First-principles data

At the rVV10 level, Sb2PTe3 (Cm) shows a theoretical band gap of 0.00 eV.
At the r2SCAN level, Ti4TaC5 (I4/m) (under 10 GPa) shows a lattice constant a of 6.812 Å, a lattice constant c of 4.312 Å, a ρ_calc of 7.179 g/cc, an average nearest-neighbor distance ⟨dNN⟩ of 2.138 Å, a shortest bond length from Ti to its first coordination sphere of 2.133 Å and a maximum first-shell bond length around titanium of 2.164 Å.
At the HSE06+D3 level, SiH8 (I-4m2) (remark: doubtful) shows a CBM effective mass of 1.13 mₑ.
At the PBEsol level, delafossite YCuO2 (R-3m) (+1% biaxial strain parallel to (0001)) shows a theoretical minimum direct band gap of 2.646 eV.
According to PET-OMat-S (machine-learned potential), Ba3GeAlSn2 (Imm2) (ε_[100] = -3%, uniaxial) has a volume per atom of 35.0 Å³/atom.
At the PBEsol level, Ag2CuIn2 (I4/mmm) shows an E_f of 0.07 eV per atom.
According to HSE06, CrB-type manganese monoboride (-1.6% biaxial strain parallel to (010)) has a net spin moment of 1.22 μ_B/atom. Experimentally, unstrained MnB (Cmcm) has a saturation moment per atom of 0.77 μB (10 K, vibrating-sample magnetometry).
According to r²SCAN-L, B2SbAs (Cm) (uniaxial [100] strain of +3%, laterally clamped) has a CBM effective mass of 0.30 mₑ.